1. tetragonal potassium niobate: r2SCAN calculated smallest direct gap 2.90 eV, calculated band gap with SOC 2.00 eV
2. hexagonal GaSbSiSe2 [P63mc]: HSE06 calculated smallest direct gap 1.35 eV
3. β-magnesium molybdate [C2/m]: HSE06 calculated smallest direct gap 5.23 eV, calculated band gap with SOC 5.20 eV [observed: optical gap = 4.97 eV (the energy at which the edge's Urbach tails converge, from 100 to 500 K, by optical absorption, on a single crystal)]
4. orthorhombic lithium metagermanate [Cmc21]: HSE06 calculated smallest direct gap 5.73 eV, calculated band gap with SOC 5.67 eV [observed: optical gap = 6.0 eV]
5. cubic europium(II) fluoride [Fm-3m]: HSE06 calculated smallest direct gap 2.64 eV, density 6.28 g/cc, signed distance to the hull of all other phases (positive above) -244 meV per atom [observed: density = 6.495 g/cm³ (cubic)]
6. Sm2YAu3Sb4 [I-42d]: r2SCAN (remark: 4f levels left out) calculated smallest direct gap 0.86 eV
7. Li3Sr2AgTe4 [P-3m1]: HSE06 calculated smallest direct gap 2.62 eV, calculated band gap with SOC 2.34 eV
8. B1 magnesium sulfide: HSEsol calculated smallest direct gap 4.92 eV, density 2.71 g/cc, signed distance to the hull of all other phases (positive above) -808 meV per atom [observed: density = 2.68 g/cm³ (cubic, 298 K)]
9. AgWO4 [P-1]: HSE06 calculated smallest direct gap 1.96 eV
10. tetragonal ordered Cd0.5Zn0.5Se [P-4m2]: HSEsol calculated smallest direct gap 1.74 eV, density 5.58 g/cc, signed distance to the hull of all other phases (positive above) 13 meV per atom [observed: Cd0.5Zn0.5Se (alloy, F-43m): band gap = 2.1 eV (experimental value quoted from Adachi's 2009 compilation)]
11. Na12Nb4O15(O2) [P1]: HSE06 calculated smallest direct gap 4.94 eV, density 3.80 g/cc
12. monoclinic Sr5O2(AsO3)(AsO4) [P21]: HSE06 calculated smallest direct gap 4.20 eV, density 4.42 g/cc, signed distance to the hull of all other phases (positive above) 45 meV per atom